Q: What does PBEsol give for Hf3N4 [C2/m] (biaxial ε∥ = -2.25%, (001) plane)?
A: The atomic volume is 12.5 A^3/atom.
Experimentally, unstrained Hf3N4 (I-43d) has a volume of 10.75 Å³/atom (diffraction).